Simulation summary

rVV10 run on L21 SnTiRu2 finished: enthalpy of formation = -0.52 eV per atom
SCAN run on AlPd2 (Pnma) finished: enthalpy of formation = -0.92 eV per atom
B3LYP run on α-Al2O3 (R-3c) finished: static εr = 10.6 [measured: static permittivity = 9.8 (corundum, possibly at 500 C)]
OFR2 run on HgSb4S8 (C2/c) finished: cell volume per atom = 23.9 Å^3/atom [measured: volume = 24.64 Å³/atom (diffraction)]
rVV10 run on beta-lead difluoride finished: enthalpy of formation = -2.51 eV per atom [measured: formation enthalpy = -161.6 kcal/mol (β, 298 K)]
r2SCAN+rVV10 run on Hf3Si2 (P4/mbm) finished: cell volume per atom = 17.8 Å^3/atom
r2SCAN0 run on zinc blende beryllium sulphide, using the r²SCAN-relaxed structure finished: calculated energy gap = 5.06 eV [measured: band gap = 5.5 eV]
SCAN run on BaHgS2 (Pmc21) finished: lattice parameter along the a axis = 4.238 angstrom, length of lattice vector b = 14.464 angstrom, c = 7.381 angstrom [measured: a = 4.217, b = 14.409, c = 7.335 Å (296 K, diffraction, on the paper's own axes)]